DFT results

1. ordered Cd0.75Zn0.25Te0.25Se0.75 [R3m]: PBEsol E_form -0.48 eV per atom
2. Ni2CoSi6 [Immm], (001) surface plane, 22.6 Å film: LDA density of states within about 0.2 eV of the Fermi energy 0.168 states/eV per atom
3. ordered Ta0.5Nb2.5CN2 [Cm]: PET-OMat-S (machine-learned potential) K_0 279 GPa
4. Sb3As4P [R3m]: PBE (remark: doubtful: it includes the strain energy of another functional's geometry) alloy formation enthalpy from the R3m parent compounds AsP and SbAs 29.77 meV atom⁻¹
5. vulcanite CuTe [Pmmn], Bi substituting for Te, 25% Bi: PBE+D3 density of states within about 0.4 eV of the Fermi energy 0.379 states/eV per atom
6. ordered Ba2Hf0.5Zr0.5PbO6 [I4/mmm]: PBEsol calculated energy band gap 0.49 eV
7. InGaN2 [Pmc21]: PBE (remark: doubtful: it includes the strain energy of another functional's geometry) E_form -0.26 eV per atom
8. rutile VO2 [P42/mnm], (001) surface, 7.0 Å film: r2SCAN work function 5.06 eV; vs expt.: VO2 (P21/c): work function = 4.81 eV
9. ordered AlAs0.875Sb0.125 [C2]: PBEsol E_form -0.39 eV per atom
10. alpha-germanium(II) selenide [Pnma], two-dimensional (2D) nanosheet, 1 layer: GLLB-SC calculated energy band gap 1.84 eV; vs expt.: GeSe (Pnma): band gap = 1.26 eV (nanostructure, 4 layers, diffuse reflectance)
11. otavite (CdCO3) [R-3c], Ga substituting for Cd, 25% Ga: PBE (remark: doubtful) total magnetization of the cell 0.441 Bohr magnetons, largest single-site spin moment (m_max) 0.202 Bohr magnetons
12. Sn2TiSiO8 [Pm]: PBE highest zone-center phonon frequency of the computed cell 808.5 1/cm, hole effective mass (harmonic mean over directions) 1.669 mₑ
13. SnPb2SeTe2 [Imm2]: PBEsol E_form -0.39 eV per atom
14. ordered Mg0.5Zn0.5Se [R-3m], Br substituting for Se (Br_Se), 1 in 26: optB88-vdW (remark: doubtful: it includes the strain energy of another functional's geometry) substitution energy -1.06 eV
15. 1T-nickel ditelluride [P-3m1], (10-10) surface plane, 16.6 Å film: PBEsol surface energy γ 0.63 J m-2
16. NbSiC2 [P3m1], (11-20) surface plane, 6.4 Å film: PBE work function 4.20 eV
17. MgSr [Cmmm]: r2SCAN average volume per atom 36.9 Å3/atom
18. InSc5N6 [P-3m1], neutral antisite In on the Sc sublattice (In_Sc) (site 1 of 3), 36-atom cell, from the pure elements: PBEsol (remark: doubtful) E_form 4.60 eV
19. ordered Ba0.5Sr0.5Si2 [I-4m2], neutral Si vacancy (V_Si) (site 1 of 2), 30-atom cell, from the pure elements: PET-MAD-S 1.6 (machine-learned potential) E_form 0.43 eV
20. AgLi3 [P6_3/mmc], (0001) surface plane, 11.6 Å film: PW91 density of states within about 0.2 eV of the Fermi energy 0.500 states/eV per atom
21. AlSb [F-43m]: PBE+D3(BJ) (remark: doubtful: it includes the strain energy of another functional's geometry) E_form -0.08 eV per atom; vs expt.: formation enthalpy = -12.44 kcal/mol, or -0.2697 eV/atom (sphalerite, 298 K, extrapolated from 800 K with constant ΔCp, solid-electrolyte emf)
22. rock-salt ScN [Fm-3m], (001) surface, 9.0 Å film: PBE IP 3.52 eV
23. 1T-HfSe2 [P-3m1], Sb substituting for Se, 1 in 18: PBE+D3(BJ) (remark: doubtful) substitution energy 2.39 eV
24. ordered Sn0.5Ge0.5TiO4 [Pmmm]: MACE-MPA-0 (machine-learned potential) K_0 194 GPa